In3PAsSb (space group P3m1), (11-20) surface, 6.5 Å film
functional: PBEsol
electron affinity: 4.58 eV

Tl2O (space group R-3m), 2D form, 4 monolayers
functional: HSE03
electron affinity: 3.88 eV

ordered LiTa0.5Nb0.5O3 (space group R-3), (11-20) surface, thickness t = 7.7 Å
functional: HSE06@PBE
electron affinity: 3.34 eV

ordered Cd0.4Zn0.6S0.6Se0.4 (space group R3m), (11-20) surface, thickness t = 3.9 Å
functional: LDA
electron affinity: 3.76 eV

ordered GaTe0.5Se0.25S0.25, 2D form
functional: r²SCAN
remark: doubtful
electron affinity: 3.69 eV

chalcopyrite CuGaSe2 (space group I-42d), (110) surface, thickness t = 3.9 Å
functional: LDA
electron affinity: 3.89 eV
experiment: CuGaSe2 (I-42d): electron affinity 4 eV

ordered Sn0.25Si0.25Ge0.5 (space group R3m), (11-20) surface, H-terminated 6.2 Å slab
functional: LDA
electron affinity: 3.63 eV

Bi3SbTe6 (space group Cm), sheet, 2 layers
functional: rVV10
remark: doubtful
electron affinity: 4.53 eV

wurtzite GaP (space group P63mc), (11-20) surface, 5.7 Å film
functional: HSE06@PBE
electron affinity: 4.34 eV
experiment: GaP (F-43m): electron affinity 3.8 eV

beta-Si3N4 (space group P6_3/m), (0001) surface, thickness t = 7.3 Å
functional: HSE06
electron affinity: 3.35 eV
experiment: Si3N4 (amorphous): electron affinity 2 eV

InAlSb2 (space group P3m1), (11-20) surface, 8.9 Å film
functional: PBEsol
electron affinity: 3.94 eV

Si-III, (001) surface, H-terminated 6.7 Å slab
functional: PBE
electron affinity: 3.65 eV